Calculated properties

Task: estimate the DFT (PBEsol) result for ZnV2O4 (I41/amd) (at 4 GPa).
Answer: average volume per atom 10.1 A^3/atom
When ZnV2O4 (Fd-3m) at ambient pressure is measured, the volume is 10.62 Å³/atom (diffraction).

Q: What does SOGGA11 give for Sn₅SSe₃Te (#107) (under uniaxial strain of -1% in the [001] direction)?
A: The average volume per atom is 25.9 A^3/atom.